First-principles data

At the HSE06 level, TeO3 [Fd-3m, cubic] shows a computed minimum vertical gap between the valence and conduction bands of 2.56 eV and a computed electronic band gap Eg with SOC included of 2.19 eV. When TeO3 (VF3-type rhombohedral (phase I, beta-TeO3), R-3c) is measured, the band gap is 3.25 eV (powder).
At the r2SCAN level, Ba3Cu2ScInO5Te2(150) [Cmcm, orthorhombic] shows a specific surface energy of 0.73 J/m².
At the r2SCAN level, Hf15Pb6C10(001) [C2/m, monoclinic] (remark: on (001), next to Pb) shows a r2SCAN activation energy for dissociation of adsorbed H2O of 1.85 eV, a dissociative adsorption barrier of gas-phase H2O (r2SCAN) of 1.75 eV, a r2SCAN dissociative adsorption energy of H2O (adjacent fragments) of 1.41 eV and an energy of the H2O dissociation transition state with the r2SCAN functional of 1.75 eV.
According to r2SCAN+rVV10, Zn3WO6 [Pa-3, cubic] has a net spin moment of 0.00 μ_B/atom.
According to r2SCAN+U+rVV10, Cu(NO3)2 [R-3, rhombohedral] has a volumetric mass density of 2.64 g/cm³ and a ΔE vs. competing phases of 14 meV atom⁻¹.
According to linear response in r2SCAN, AlB2-type YB2 has an electron-phonon mass enhancement parameter λ at the r2SCAN level of 0.41.
According to r2SCAN+rVV10, BaGe3 [P6_3/mmc, hexagonal] has a formation enthalpy of -0.42 eV atom⁻¹.
At the r2SCAN level, Be2Al3As3Te2(100) [Imm2, orthorhombic] (remark: on (100), N next to Al, H to As) shows a r2SCAN activation energy for dissociation of adsorbed NH3 of 0.83 eV, an energy of the NH3 dissociation transition state with the r2SCAN functional of -0.81 eV and a r2SCAN dissociative adsorption energy of NH3 (adjacent fragments) of -1.17 eV.